formula & space group & case & method & remark & result & experimental value \\
\hline
Cu4Ag2RhCo & P4/nmm, no. 129 & - & LDA & - & DOS near E_F (about ±0.4 eV) 0.885 states/eV per atom; near-E_F spin polarization -49.11 %; maximum site-projected spin moment 1.419 Bohr magnetons & - \\
SnGe3 & R3m & (11-20) surface, 6.4 Å film, hydrogen-capped & PBE & - & E_surf with the bulk solid and H2 molecules as reference states 0.328 J/m2 & - \\
NiIrSi2 & Pmn2_1, no. 31 & neutral Va_Si (site 2 of 2), 32-atom cell, from the pure elements & PBE & - & defect formation enthalpy ΔH_f 2.90 eV & - \\
InAlGaAs3 & C2221 & (110) surface, 11.0 Å film & PBEsol & - & VBM depth below vacuum 4.59 eV & - \\
SnSSe & P3m1, no. 156 & two-dimensional structure, 1 layer & RPBE+D3 & doubtful & electron affinity 4.71 eV & - \\
NbTaO5 & P2_1/m, no. 11 & neutral Va_O (site 3 of 4), 28-atom cell, from the pure elements & PBE & - & defect formation enthalpy ΔH_f 5.65 eV & - \\
AlGa2As2Sb(1 0 0) slab & Imm2, no. 44 & 6.3 Å film & PET-OMAD-S (machine-learned potential) & - & surface energy 0.64 J/m2 & - \\
GaTe (gallium(II) telluride) & R3m, no. 160 & - & GLLB-SC & - & calculated E_g^dir 0.824 eV & GaTe (P63/mmc): smallest direct gap = 1.45 eV (film, optical transmission) \\
t-tellurium(0001) slab & - & 15.9 Å film & PBEsol+SOC & - & WF 4.80 eV & Te (P3121): work function = 4.95 eV \\
Ga2FeHf6 & P-62m, no. 189 & neutral Ga_Hf (13-fold site), 27-atom cell & PBEsol & - & mean outward displacement of first-shell atoms from the defect site -0.003 Å; maximum atomic displacement in the host lattice 0.058 Å & - \\
Ni3S4 (trinickel tetrasulfide) & I4_1/amd, no. 141 & Ga_Ni (6-fold site), 1 in 12 & LDA & - & DOS near E_F (about ±0.4 eV) 0.569 states/eV per atom & - \\
Ga4P3N & P-43m, no. 215 & - & PBE & - & formation enthalpy -0.28 eV per atom & - \\
Na3AgF4 & Pm-3m & - & PBEsol & - & effective mass of electrons 0.49 m_0 & - \\
GeSi4C & Imm2, no. 44 & - & PET-OMat-S (machine-learned potential) & - & lowest zone-centre optic mode frequency (negative when imaginary) 119.2 1/cm & - \\
Li2BaGeS4(1 0 0) slab & I-42m, no. 121 & 13.4 Å film & r²SCAN+D3(BJ) & doubtful: it includes the strain energy of another functional's geometry & surface energy 0.63 J/m2 & - \\
NaC (disodium acetylide) & I4_1/acd, no. 142 & - & HSE06@PBE & - & calculated band-gap energy 4.59 eV & - \\
CuGaAl & F-43m & - & PBEsol & - & lowest zone-centre optic mode frequency (negative when imaginary) 192.8 1/cm & - \\
SnSi7 & Pm, no. 6 & - & GFN1-xTB (tight binding) & - & V/N 23.0 Å³ per atom & - \\
NiPd3 & C2/c, no. 15 & - & r²SCAN & - & DOS near E_F (about ±0.2 eV) 0.829 states/eV per atom; near-E_F spin polarization -59.56 %; maximum site-projected spin moment 1.117 Bohr magnetons & - \\
WTe2 (tungsten telluride) & - & Nb_W in a sheet, 1 in 12 & PBE & doubtful: it includes the strain energy of another functional's geometry & ΔE_sub -1.37 eV & - \\
CdSn5S6 & Pm & neutral S-on-Sn antisite (site 3 of 5), 24-atom cell & HSE06@PBE & - & calculated max. energy gap near E_F 0.928 eV; calculated energy of the lowest unoccupied state relative to the highest occupied state 0.928 eV & - \\
10H-lead diiodide & - & two-dimensional structure, 3 layers & PBE0@PBE & - & VBM depth below vacuum 7.00 eV & - \\
MgGeN2 (magnesium germanium nitride) & P3m1, no. 156 & (11-20) slab, 11.2 Å film & PBEsol & - & ⟨d_NN⟩ 1.869 Å; film thickness measured between the outermost atomic centers 10.20 Å; shortest interatomic distance 1.748 Å & - \\
TiTa3C4 & Pm-3m, no. 221 & - & r²SCAN & - & DOS near E_F (about ±0.4 eV) 0.292 states/eV per atom & - \\